Computed values

## intermetallic AuCuSn2 (P-3m1)
GGA-PBE results
volume: 21.5 Å³ per atom

## cubic sodium tetraselenoantimonate, +0.5% isotropic strain within the (001) plane
revPBE results
volume: 29.3 Å³ per atom
lab value: unstrained Na3SbSe4 (I-43m): volume = 26.38 Å³/atom (diffraction)

## AlB2-type magnesium diboride (P6/mmm), +0.8% uniaxial deformation along [0001]
GGA-PBEsol results
volume: 9.5 Å³ per atom
lab value: unstrained MgB2 (P6/mmm): volume = 9.68 Å³/atom (diffraction)

## akimotoite (magnesium metasilicate)
PET-OMAD-S (machine-learned potential) results
volume: 8.8 Å³ per atom
lab value: volume = 8.75 Å³/atom (diffraction)

## ordered HgSe0.25S0.75 (P-43m)
GGA-PBE results
volume: 27.9 Å³ per atom

## C2SiTi (P-4m2), -0.8% isotropic strain within the (110) plane
PET-MAD-S 1.6 (machine-learned potential) results
volume: 11.6 Å³ per atom

## wurtzite boron nitride
PET-MAD-S 1.6 (machine-learned potential) results
volume: 5.9 Å³ per atom
lab value: BN (F-43m): volume = 5.91 Å³/atom (diffraction)

## SnSi3 (P-4m2), +0.75% biaxial strain in the (001) plane
PET-OMat-S (machine-learned potential) results
volume: 24.0 Å³ per atom

## intermetallic TaMo2 (P-3m1)
DFT-LDA results
volume: 15.6 Å³ per atom

## Pb4TeSe3 (Pm-3m)
GFN1-xTB (tight binding) results
volume: 27.2 Å³ per atom

## antifluorite Li2Se (Fm-3m)
r²SCAN results
volume: 18.1 Å³ per atom
lab value: volume = 18.05 Å³/atom (diffraction)

## SrH2 (Fm-3m)
PET-OMAD-S (machine-learned potential) results
volume: 16.1 Å³ per atom
lab value: SrH2 (Pnma): volume = 14.93 Å³/atom (293 K, diffraction)

## rock-salt titanium(III) nitride
GGA-PBEsol results
volume: 9.3 Å³ per atom
lab value: volume = 9.49 Å³/atom (diffraction)

## titanium (P6/mmm), -1% isotropic strain within the (0001) plane
GGA-PBEsol results
volume: 16.2 Å³ per atom
lab value: unstrained Ti (P63/mmc): volume = 17.66 Å³/atom (diffraction)

## zinc-blende CdTe (F-43m), at 4 GPa
r²SCAN results
volume: 32.3 Å³ per atom
lab value: CdTe (F-43m) at ambient pressure: volume = 34.01 Å³/atom (diffraction)

## intermetallic LuZnSn (F-43m)
GGA-PBEsol results
volume: 22.2 Å³ per atom